Calculated properties

[r2SCAN] TiRhAg2 (I4/mmm, tetragonal) (remark: without LO-TO splitting): top optical phonon = 228 cm⁻¹
[r2SCAN] Zn2Sn2As3Sb (C2, monoclinic) (remark: without LO-TO splitting): top optical phonon = 231 cm⁻¹
[vdW-DF] H (Pa-3), at 4 GPa (remark: without LO-TO splitting): top optical phonon = 4406 cm⁻¹ [lab value: H2 (P63/mmc) at ambient pressure: highest zone-centre phonon = 4150 cm⁻¹ (coherent Raman spectroscopy of the Q1(0) vibron)]
[SevenNet-0 (machine-learned potential)] Ti2VAu (P4/mmm) (remark: without LO-TO splitting): top optical phonon = 207 cm⁻¹
[r2SCAN] La2CoSn (R3m, rhombohedral), -1.6% biaxial strain in the (11-20) plane (remark: without LO-TO splitting): top optical phonon = 185 cm⁻¹
[PET-OMat-S+D3(BJ) (machine-learned potential)] In2Ga2SSe3 (Pm, monoclinic), -3% biaxial strain in the (001) plane, other dimensions held (remark: without LO-TO splitting): top optical phonon = 306 cm⁻¹
[r2SCAN] BeGeSb2 (I-42d, tetragonal) (remark: without LO-TO splitting): top optical phonon = 496 cm⁻¹
[SOGGA] MgLa2Y (P4mm, tetragonal), -1.6% biaxial strain in the (001) plane (remark: without LO-TO splitting): top optical phonon = 211 cm⁻¹
[vdW-DF-cx] OsOBr2 (Immm) (remark: without LO-TO splitting): top optical phonon = 870 cm⁻¹
[PET-OMat-S (machine-learned potential)] CsNaHgSe2 (I-4m2, tetragonal), on the lattice of CsNaHgTe2 (remark: without LO-TO splitting): top optical phonon = 186 cm⁻¹
[PBEsol] W2RuNi (Pmm2, orthorhombic), +2% uniaxial strain along [001] (remark: without LO-TO splitting): top optical phonon = 241 cm⁻¹
[PET-OMat-S (machine-learned potential)] Fe2Co (P-3m1, trigonal), +1.5% biaxial strain in the (0001) plane (remark: without LO-TO splitting): top optical phonon = 275 cm⁻¹
[PBEsol] Cr5W (C2/m, monoclinic) (remark: without LO-TO splitting): top optical phonon = 356 cm⁻¹
[PBEsol] palmierite-type Sr3V2O8, +3% biaxial strain in the (10-10) plane, other dimensions held (remark: without LO-TO splitting): top optical phonon = 856 cm⁻¹
[PBEsol] Mg6Hf2ZrIn3 (C2/m, monoclinic) (remark: without LO-TO splitting): top optical phonon = 292 cm⁻¹
[r2SCAN] In2NP (R3m, rhombohedral) (remark: without LO-TO splitting): top optical phonon = 538 cm⁻¹